Calculated properties

Task: estimate the LAK result for Na2O (Fm-3m) (-3% uniaxial strain along [001], other dimensions held) (remark: doubtful).
Answer: harmonic average of the effective mass of holes over crystal directions 1.721 m0

Q: What does PBE0@PBE give for ordered Mg$_{0.5}$Zn$_{0.5}$S$_{0.5}$Se$_{0.5}$ (P3m1) (-1.5% biaxial strain in the (0001) plane, other dimensions held)?
A: The calculated band gap is 3.55 eV.

Q: What does PET-OMat-S (machine-learned potential) give for the Ag-Ga compound Ag$_{2}$Ga$_{3}$ (P$\bar{3}$m1)?
A: The Voigt–Reuss–Hill shear modulus is 8.33 GPa, the Hill-averaged Young's modulus is 23.99 GPa, the single-crystal elastic constant C11 is 79.97 GPa, the single-crystal elastic constant C12 is 58.03 GPa, the single-crystal elastic constant C13 is 55.01 GPa and the single-crystal elastic constant C33 is 93.65 GPa.

Task: estimate the r2SCAN result for ordered AlP$_{0.5}$Sb$_{0.5}$ (R3m) (on the lattice of Al2PAs).
Answer: calculated band gap 0.34 eV

Task: estimate the SevenNet-0 (machine-learned potential) result for CsAu (cesium auride) (Pm$\bar{3}$m) (+1.2% biaxial strain in the (110) plane).
Answer: volume per atom 42.4 Å3/atom
Experiment gives unstrained CsAu (Pm-3m) a volume of 38.60 Å³/atom (293 K, diffraction).

Task: estimate the PBEsol result for TiWN (titanium tungsten nitride) (P3m1) (on the lattice of TiWC).
Answer: in-plane ρλ product 10.15 10⁻¹⁶ Ω m² and ρλ figure of merit for c-axis transport 9.213 10⁻¹⁶ Ω m²

Task: estimate the PBEsol result for α-tin (Fd$\bar{3}$m) (at 2 GPa).
Answer: a 6.445 Å, volumetric mass density 5.890 g/cc, mean nearest-neighbor separation 2.791 Å, minimum first-shell distance around Sn 2.791 Å, largest Sn–ligand distance in the first coordination shell 2.791 Å and volume strain ε$_{V}$ -4.260 %
In the lab, Sn (gray tin, Fd-3m) at ambient pressure shows a density of 5.765 g/cm³. In the lab, Sn (α (gray tin), diamond, Fd-3m) at ambient pressure shows a = 6.5 Å (286 K).

Q: What does vdW-DF-cx give for fcc copper?
A: The mean density of states in a window of roughly ±0.2 eV centred on E$_{F}$ is 0.287 states/eV per atom, the ⟨v$_{F}$⟩ is 11.34 10⁵ m/s, the direction-averaged Drude plasma frequency is 9.259 eV and the (ρλ)_avg over directions is 6.546 10⁻¹⁶ Ω m².
Measurements on Cu (Fm-3m) find a plasma energy of 8.8 eV (Drude fit to optical data).

Q: What does PET-OMAD-S+D3(BJ) (machine-learned potential) give for zinc-blende beryllium telluride?
A: The volume per atom is 21.3 Å3/atom.

Q: What does PBEsol give for CaAl2Si2-type Cd$_{2}$BaAs$_{2}$ (on the lattice of BaMg2As2)?
A: The calculated direct band gap is 0.306 eV.
When unstrained Cd2BaAs2 (CaAl2Si2-type trigonal, P-3m1) is measured, the band gap is 0.4 eV (ceramic, four-probe electrical resistivity versus temperature).

Q: What does r2SCAN give for ordered Sn$_{0.25}$Si$_{0.75}$ (P$\bar{4}$m2) (-1.6% uniaxial strain along [100])?
A: The c-axis lattice parameter is 5.785 Å, the volumetric mass density is 3.637 g/cc, the mean nearest-neighbor separation is 2.427 Å, the minimum first-shell distance around Si is 2.380 Å, the largest Si–ligand distance in the first coordination shell is 2.560 Å and the mean ε$_{trans}$ is 0.330 %.

Q: What does LDA give for rock-salt CsCl (Fm-3m)?
A: The volume per atom is 38.0 Å3/atom.
When it is measured, the volume is 43.24 Å³/atom (diffraction).

Q: What does PBEsol give for hexagonal titanium diboride?
A: The bulk modulus K is 265 GPa.
As measured, TiB2 (P6/mmm) has a bulk modulus of 244 GPa.

Q: What does r2SCAN give for SnGe (Pmma)?
A: The volume per atom is 28.9 Å3/atom.

Task: estimate the PBEsol result for the Ca-Ag compound Ca$_{3}$Ag (Pm$\bar{3}$m).
Answer: volume per atom 30.5 Å3/atom

Q: What does GW (G0W0@PBE) give for YAlN$_{2}$ (yttrium aluminum nitride) (P3m1)?
A: The calculated direct band gap is 3.407 eV.